Calculated properties

DFT (LDA) predicts that BaMoCl₆ (barium molybdenum chloride) (R3̄) has a net magnetization of 0.2 μB per atom. HSE06+D3 gives C5H9NSe3S (P1) a computed band gap of 2.6 eV. DFT-r2SCAN predicts that Ni₈Ga intermetallic (I4/mmm) has a volume per atom of 11 Å3/atom. DFT-PBEsol predicts that Zn₄Cu₃ intermetallic (I4/mmm) has a volume per atom of 13 Å3/atom. DFT-PBEsol gives MgCu₂TiTe₄ (magnesium copper titanium telluride) (I4̄2m) an E_form of -0.3 eV/atom. AM05 predicts that La₄ScSbSe₂ (P2/m) has a density of states N(E) averaged over approximately E_F ± 0.2 eV of 1.161 states/eV per atom. DFT-HSE06 predicts that CoCu (P-3m1) has an elastic stiffness constant C44 of -77.81 GPa and a highest spin moment of any atom of 2.120 μ_B. DFT-HSE06 gives ordered Mg₀.₆Hg₀.₂Zn₀.₂S (R3m) (+1.5% biaxial strain in the (11-20) plane, other dimensions held) a computed band gap of 2.1 eV. DFT-r2SCAN predicts that Pt₂Ni₃Sn₄ intermetallic (P3m1) has a unit cell dimension a of 4.165 Å, a unit-cell edge length c of 10.45 Å, a density of 11.02 g/cm³ and a mean nearest-neighbor separation of 2.573 Å. PET-MAD-S 1.6 (machine-learned potential) predicts that Cs₂PbTe₂ (cesium lead telluride) (Ibam) (+1.2% biaxial strain in the (001) plane) has a strain energy E_s of 1.315 meV atom⁻¹ and a direction-averaged in-plane stress σ_ip (positive for tension) of 0.327 GPa. PET-OMat-S (machine-learned potential) predicts that Bi₂AsTe (R3̄m) has an E_form of 0.0 eV/atom. DFT (LDA) gives B2 NiAl (Pm-3m) a volume per atom of 11 Å3/atom. Experiment gives NiAl (Pm-3m) a volume of 11.96 Å³/atom (diffraction).